## CaGa4O7 (C2/c), +2% biaxial strain in the (001) plane
DFT-PBE results
volume: 14.4 Å³ per atom
experiment: unstrained CaGa4O7 (C2/c): volume = 13.36 Å³/atom (diffraction)

## TaNb2VO10 (Pm), +1.5% uniaxial strain along [100]
PBE+D3(BJ) results
remark: doubtful
mean electron mass: 1.45 electron masses

## Pb3C2Ge (P3m1)
DFT (LDA) results
density of states within about 0.4 eV of the Fermi level: 0.257 states/eV per atom

## Si2GeSn (R3m), +1.6% uniaxial strain along [1-100]
PET-MAD-S 1.6 (machine-learned potential) results
remark: without LO-TO splitting
top optical phonon: 387 cm⁻¹